PBEsol gives ordered W0.25Mo0.75 (space group P2/m) (+2.4% [001] uniaxial strain) a cell volume per atom of 15.6 Å^3/atom.
LDA gives SrPbTi2O6 (space group P4/mmm) (-3% biaxial strain in (001), no Poisson relaxation) a hole eff. mass (directional harmonic avg.) of 0.729 m0.
HSE06@PBE gives ordered Si0.5Sn0.5 (space group P3m1) a theoretical bandgap of 0.61 eV.
PET-OMat-S (machine-learned potential) gives Sr2LaNbO6 (space group Pmm2) (-3% (001) biaxial strain) a cell volume per atom of 17.6 Å^3/atom.
r2SCAN predicts that α-Pb3V2O8 (space group C2) (remark: doubtful: it includes the strain energy of another functional's geometry) has an E_f of -2.11 eV/atom. As measured, Pb3V2O8 (P21/c) has a formation enthalpy of -2374 kJ/mol (298 K).
PBEsol gives PtNiGeSi (space group Pmc21) (+2% [001] uniaxial strain) a theoretical bandgap of 0.00 eV.
PBEsol predicts that TaNbCN (space group Cm) (at 6 gigapascals) has a theoretical bandgap of 0.00 eV.
PBEsol gives GaAl2As3 (space group P3m1) (+1.6% [1-100] uniaxial strain) a strain averaged over the two transverse directions of -0.390 %.
PBE gives Cr3FeSi4 (space group R3) (+3.6% biaxial strain in (0001), no Poisson relaxation) a density of electronic states g(E) within roughly 0.2 eV on either side of the Fermi level of 0.796 states/eV per atom, a spin polarization near E_F of -2.30 %, a max. atomic spin moment m_s of 1.013 μ_B and an average in-plane stress (tensile positive) of 14.09 GPa.
PBE gives scheelite-type sodium lanthanum tungstate (space group I-4) (+3% [001] uniaxial strain) a hole eff. mass (directional harmonic avg.) of 2.604 m0, an E_strained − E_unstrained of 2.479 meV per atom and a stress along the uniaxial loading direction (positive for tension) of 2.210 GPa.
PBE gives SnAs2S2Te2 (space group I-4m2) a density of electronic states g(E) within roughly 0.2 eV on either side of the Fermi level of 0.603 states/eV per atom.
r2SCAN gives NbSiC2 (space group P3m1) (-2.4% [0001] uniaxial strain) a unit-cell parameter a of 3.227 Å, a c of 16.06 Å, a density ρ of 4.988 g/cm³, a nearest-neighbor distance averaged over all atoms of 1.944 Å, a d_min(C–first shell) of 1.863 Å and a d_max from C to its first coordination shell of 2.143 Å.
GFN1-xTB (tight binding) gives Co3NiSi8 (space group C2/m) (+1% biaxial strain in (001), no Poisson relaxation) an E_strained − E_unstrained of 2.738 meV per atom and an average in-plane stress (tensile positive) of 2.961 GPa.
AM05 gives 3C-silicon carbide (at 12 gigapascals) a cell volume per atom of 9.9 Å^3/atom. Experimentally, SiC (F-43m) at ambient pressure has a volume of 10.35 Å³/atom (diffraction).
PBEsol predicts that AlCu (space group P4/mmm) (+2% biaxial strain in (110), no Poisson relaxation) (remark: without LO-TO splitting) has a highest optical phonon frequency at Γ of 259 1/cm.
PET-OMat-S (machine-learned potential) gives In2PN (space group P4/mmm) a cell volume per atom of 17.3 Å^3/atom.